DFT results

When trigonal Al1 Ga2 N6 Sc3 in P3m1, no. 156 (+1.5% isotropic strain within the (0001) plane) is calculated with PBE, the effective mass of electrons is 0.26 m_e.
As measured, Pt2Si (I4/mmm) has a volume of 15.49 Å³/atom (diffraction). We ran LAK on Pt2Si in I4/mmm and found that its volume per atom is 15.9 Å³ per atom.